First-principles data

Within r2SCAN, from the optical spectrum, TaCoZn2 (space group Fm-3m) is found to have a plasma energy of the free electrons of 3.10 eV. ScAl5N5 (space group P3m1, #156) was studied in r²SCAN, where its formation energy equals -1.53 eV/atom. Within HSE06, CaNiCo2O6 (space group P-31m, #162) (temperature: 300) is found to have a lattice thermal conductivity along c at 300 K by the Boltzmann equation in HSE06 of 9.23 W/(m K). Within r²SCAN, TiPdPb (space group F-43m) is found to have a volume of 20.5 Å³/atom. indium monoantimonide-I was studied in r2SCAN+rVV10, where its volume equals 34.7 Å³/atom. Measurements on it find a volume of 33.98 Å³/atom (diffraction). the orthorhombic tin(II) tungstate(100) surface was studied in r2SCAN+U, where its surface energy equals 0.39 J/m2. Within r²SCAN, CmVO4 (space group P2_1/c, #14) is found to have a formation energy of -3.13 eV/atom. Cu2Ga4Te7 (space group C2, #5) (temperature: 300) was studied in Boltzmann equation in r2SCAN, where its mean lattice thermal conductivity at 300 K by the Boltzmann equation in r2SCAN equals 5.94 W/(m K), its lattice thermal conductivity in its worst direction at 300 K by the Boltzmann equation in r2SCAN equals 5.43 W/(m K), its ratio of the best direction's lattice thermal conductivity to the worst's at 300 K by the Boltzmann equation in r2SCAN equals 1.22, its mean width of the phonons, as a share of their frequency, at 300 K by the Boltzmann equation in r2SCAN equals 1.00 % and its share of the lattice thermal conductivity that is tunnelling between modes at 300 K by the Boltzmann equation in r2SCAN equals 1.32 %.